First-principles data

1. Pb3CdSe4 (space group Cmmm): DFT-HSE06 calculated least direct gap 0.66 eV
2. Sr2La2Cr3MoO12 (space group C2/m): DFT-HSE06 calculated least direct gap 1.47 eV, calculated band gap with spin-orbit coupling 1.38 eV
3. SrNd2Al2O7 (space group I4/mmm): DFT-HSE06 (remark: 4f levels left out) calculated least direct gap 5.11 eV
4. potassium pentavanadate (space group P31m): r2SCANh calculated least direct gap 3.35 eV, density 3.04 g/cm³, energy above competing phases -12 meV/atom
5. InVO4 (space group Cmcm): DFT-HSE06 calculated least direct gap 4.71 eV
6. AgZn2AlS4 (space group I-4): DFT-r2SCAN calculated least direct gap 2.31 eV
7. rocksalt-derived Mg2NbN3 (space group C2/m): DFT-r2SCAN calculated least direct gap 1.56 eV
8. CaGaON (space group Pca21): DFT-HSE06 calculated least direct gap 3.10 eV, calculated band gap with spin-orbit coupling 3.10 eV, density 4.15 g/cm³, energy above competing phases 168 meV/atom
9. Sr3UN4 (space group Fmm2): DFT-HSE06 calculated least direct gap 2.46 eV
10. BaMgO2 (space group P3121): DFT-HSE06 calculated least direct gap 4.88 eV, density 4.76 g/cm³, energy above competing phases 43 meV/atom
11. BaGa2SiSe6 (space group P1): r2SCANh calculated least direct gap 3.40 eV, calculated band gap with spin-orbit coupling 3.18 eV, density 4.82 g/cm³, energy above competing phases 3 meV/atom [observed: BaGa2SiSe6 (alloy, R3): band gap 2.88 eV; BaGa2SiSe6 (trigonal, R3): density 4.984 g/cm³ (calculated from X-ray cell)]
12. Cd2Nb2O7 (space group Fd-3m): DFT-HSE06 calculated least direct gap 4.09 eV, calculated band gap with spin-orbit coupling 3.59 eV, density 6.22 g/cm³, energy above competing phases 13 meV/atom [observed: density 6.28 g/cm³ (cubic, 298 K)]